DFT results

Formula, Space group, Case, Functional, Remark, Result, experiment
(100)-oriented SnO₂ surface, #137, d_slab = 7.2 Å, PBE, -, calculated smallest direct gap 0.553 eV, bulk SnO2 (P42/mnm): band gap = 3.5 eV (approximate)
IrMo₃, #223, -, RPBE, -, density of states within about 0.4 eV of the Fermi level 1.079 states/eV per atom, -
GaTlSe₂, #187, "neutral interstitial H atom, 32-atom host supercell", PBE+D3(BJ), -, largest shift of a host atom 1.599 Å, -
ordered Ta₁.₅Nb₀.₅O₅, #25, -, HSEsol, -, calculated widest gap near the Fermi level 3.077 eV; calculated gap between filled and empty levels 3.077 eV, -
(100)-oriented Ga₃PAs₂ surface, #44, d_slab = 3.9 Å, r2SCAN, -, surface energy 0.6 J/m², -
ordered Hf₀.₅Zr₀.₁₂₅Ti₀.₃₇₅S₂, #164, -, HSE06, -, calculated widest gap near the Fermi level 0.936 eV; calculated gap between filled and empty levels 0.936 eV, -
Ni₃Cs₂Se₄, #69, "neutral Ni-site vacancy (site 2 of 2), 36-atom host supercell", PBE, "doubtful: the moment doesn't fit the electron count, so bands are partly filled on this k-mesh", net spin moment of the cell 1.475 μB; largest spin moment on one atom 0.139 μB, -
AlAs, #44, "(110) biaxial strain, ε_∥ = -1.5%", RPBE, -, calculated widest gap near the Fermi level 1.318 eV; calculated gap between filled and empty levels 1.318 eV, "unstrained AlAs (zinc blende, F-43m): band gap = 2.1 eV (photoresponse of surface barrier contact)"
rutile GeO2, P42/mnm, "(100) surface, 4.5 Å film", PBE, -, surface energy 0.7 J/m², -
Ga4AlP5, I-4, "(100) surface, 17.4 Å film", HSE06@PBE, -, electron affinity 3.2 eV, -
(100)-oriented PbMg surface, #51, d_slab = 13.3 Å, LDA, -, calculated band gap 0.0 eV, -
WGeSi, I4mm, "As substituting for Si, 1 in 9", PET-OMat-S (machine-learned potential), -, substitution energy 0.9 eV, -
LaCa₂Sr, #123, -, r2SCAN, -, bulk modulus 18 GPa, -
Al₃InN₃P, #8, "neutral In on the Al site (site 1 of 3), 24-atom host supercell", PBE+D3, -, density of states within about 0.4 eV of the Fermi level 0.121 states/eV per atom, -
layered perovskite MnK₂F₄, -, -, LDA, -, net moment 0.7 μB per atom, -
ordered W₀.₂₅Mo₀.₇₅O₃, #8, "sheet, number of layers: 1", PBE, doubtful, ionization potential 8.5 eV, -
(100)-oriented Al₂GaAs₃ surface, #119, d_slab = 6.0 Å, HSE06, -, calculated band gap 0.9 eV, -
Al₂NiTa, #119, -, EAM (force field), doubtful: it relaxed to a cell whose proportions differ from the given one's by over 8%, elastic constant C11 112.3 GPa; elastic constant C12 144.8 GPa; elastic constant C13 128.5 GPa; elastic constant C33 157.6 GPa; elastic constant C44 64.25 GPa, -
NbTa₂N₃, #187, -, PBEsol, -, density of states within about 0.4 eV of the Fermi level 0.084 states/eV per atom, -
beta-TeO₂, -, -, PBEsol+D3(BJ), -, mean electron mass 0.47 electron masses, -
(111)-oriented L12 Pd₃Au surface, #221, d_slab = 9.1 Å, PBEsol, -, density of states within about 0.2 eV of the Fermi level 1.520 states/eV per atom, -
Na2CaOF2, P4/mmm, "Li substituting for Na, 1 in 8", PBE, -, lattice constant a 4.670 Å; lattice constant c 4.576 Å; mean distance from the doped site to its 4 nearest neighbours 2.163 Å; change in volume per atom -2.063 %, -
cubic diamond (C), -, -, PBE, -, calculated band gap 4.1 eV, band gap = 5.47 eV (diamond II)
ordered Si₀.₇₅Ge₀.₂₅, #42, -, GFN1-xTB (tight binding), -, shear modulus (Hill average) 32.07 GPa; Young's modulus (Hill average) 84.22 GPa; Poisson's ratio (Hill average) 0.313; longitudinal speed of sound in a polycrystal 6.548 km/s; transverse speed of sound in a polycrystal 3.416 km/s; elastic Debye temperature 396.2 K, -